Simulation summary

Li₂IrI₅Br in #8 | r2SCAN+D3(BJ) | theoretical density 5.623 g/cm3 | average nearest-neighbor distance ⟨dNN⟩ 2.635 Å | cell parameter a 7.072 Å | unit-cell edge length b 11.95 Å | lattice constant c 6.444 Å | conventional unit-cell parameter β 93.07 °
Sn5GeSe6 in C2/m | DFT (PBEsol) (remark: without LO-TO splitting) | ω_max(Γ) 145 1/cm
CdI2-type tin diselenide, titanium incorporated on the tin sublattice (TiSn), 1 in 9 | HLE17 | theoretical largest spacing between adjacent energy levels near the Fermi level 0.605 eV | theoretical gap between the highest occupied and lowest unoccupied levels 0.605 eV [experiment: undoped SnSe2 (P-3m1): band gap = 1.2 eV (300 K, optical absorption)]
Ba₆Ga₅O in #167, neutral barium vacancy (VBa), 24-atom cell | HISS (remark: doubtful: the average over energy may be far from the value at the Fermi level itself, and can even change the other way) | DOS within ~0.4 eV of EF 0.368 states/eV per atom
LaRhGe in P63/mmc | MACE-MPA-0 (machine-learned potential) | shear modulus (VRH average) 18.22 GPa | VRH-averaged elastic modulus E 50.64 GPa | elastic stiffness constant C11 127.3 GPa | elastic stiffness constant C12 107.1 GPa | elastic stiffness constant C13 51.10 GPa | elastic stiffness constant C33 77.16 GPa
VCrMnSi(110) in #216, 8.0 Å film | DFT (PBEsol) (remark: doubtful) | DOS within ~0.2 eV of EF 0.905 states/eV per atom | spin polarisation in the vicinity of the Fermi level -8.66 % | max. atomic spin moment ms 2.088 μB
Y₈C₄Bi(110) in #12, 3.5 Å film | r2SCAN meta-GGA | work function φ 2.42 eV
Pd₆AuIn₅(001) in #71, 20.5 Å film | r2SCAN meta-GGA | work function φ 4.53 eV
Ag₇Cu₃ in #123 | HSE06 hybrid DFT | theoretical bandgap 0.00 eV
Sn₂SiTe₂SeS in #8 | HSE06 hybrid DFT | formation energy per atom -0.27 eV atom⁻¹
Ba₂Cd in #139 | HSE06 hybrid DFT | DOS within ~0.2 eV of EF 0.888 states/eV per atom | mean Fermi velocity ⟨vF⟩ 4.807 10⁵ m/s
Nb4MoCN4 in P3m1, neutral Nb vacancy (site 1 of 4), 40-atom cell, from the pure elements | r2SCAN meta-GGA | E_form 4.14 eV
MnCu₂Ga₃ in #123 | HSE06 hybrid DFT | magnetic moment per atom 0.58 μB/atom
Ir₅Co₃ in #65, neutral cobalt vacancy (VCo) (next to 2 Co and 10 Ir), 32-atom cell, Ir-rich | MS1 (remark: doubtful: it includes the strain energy of another functional's geometry) | E_form 2.48 eV
TiIrCoAl in #99, nickel incorporated on the iridium sublattice (NiIr), 1 in 8 | DFT (PBEsol) | substitution energy 0.66 eV
GdVO4 in I41/amd, P substituting for O, 1 in 24 | r2SCAN meta-GGA | cell spin magnetic moment 43 μB | max. atomic spin moment ms 6.937 μB
YPd₄Sb₂ in #136, neutral yttrium on the antimony site (YSb), 28-atom cell | r2SCAN meta-GGA | DOS within ~0.4 eV of EF 0.446 states/eV per atom
Y₂CuGa(110) in #123, 4.9 Å film | mBEEF | DOS within ~0.2 eV of EF 1.189 states/eV per atom
Ta₂NbSb in #131, molybdenum incorporated on the niobium sublattice (MoNb), 1 in 8 | HSE06 hybrid DFT | DOS within ~0.4 eV of EF 0.308 states/eV per atom
Ca2Rh in I4/mcm | HSE06 hybrid DFT (remark: doubtful: it includes the strain energy of another functional's geometry) | formation energy per atom -0.38 eV atom⁻¹
Ca₂Pt₄AuSn₃ in #115, neutral platinum vacancy (VPt) (site 1 of 3), 30-atom cell, from the pure elements | WC (remark: doubtful: it includes the strain energy of another functional's geometry) | E_form 1.22 eV
MgNi₅ in #65 | HSE06 hybrid DFT (remark: doubtful: it includes the strain energy of another functional's geometry) | formation energy per atom -0.09 eV atom⁻¹
zirconium tungstate in #164 | DFT-LDA | harmonic mean of the directional hole effective masses 2.901 mₑ
Nb₈Au(100) in #139, 14.5 Å film | SOGGA | DOS within ~0.2 eV of EF 1.139 states/eV per atom